Calculated properties

Compound	Symmetry	System	Method	Result	experiment
monoclinic FeNbO4	P2/c	-2% biaxial strain in the (001) plane	DFT (r2SCAN)	lattice parameter a 4.566 Å; lattice parameter b 5.517 Å; unit cell dimension c 5.069 Å; ρ 5.533 g/cm³; avg. NN distance rNN 1.908 Å; smallest first-neighbour distance of niobium 1.878 Å	FeNbO4 (monoclinic, ordered wolframite type, P2/c): a = 4.65, b = 5.616, c = 4.996 Å (powder, 300 K, XRD Rietveld refinement, on the paper's own axes)
Y2FeC	Immm	-1% biaxial strain in the (001) plane	DFT (PBEsol)	lattice parameter a 3.464 Å; lattice parameter b 3.596 Å; unit cell dimension c 12.78 Å; ρ 5.125 g/cm³; avg. NN distance rNN 2.098 Å; smallest first-neighbour distance of iron 1.798 Å	-
CsSnH	P21/m	-	DFT (PBEsol)	lattice parameter a 5.685 Å; lattice parameter b 4.699 Å; unit cell dimension c 7.763 Å; ρ 4.329 g/cm³; avg. NN distance rNN 2.181 Å; interaxial angle β in the conventional cell 110.8 deg	-
Sn4CSi3	Amm2	-	DFT (r2SCAN)	lattice parameter a 4.070 Å; lattice parameter b 8.228 Å; unit cell dimension c 11.60 Å; ρ 4.882 g/cm³; avg. NN distance rNN 2.322 Å; smallest first-neighbour distance of carbon 2.247 Å	-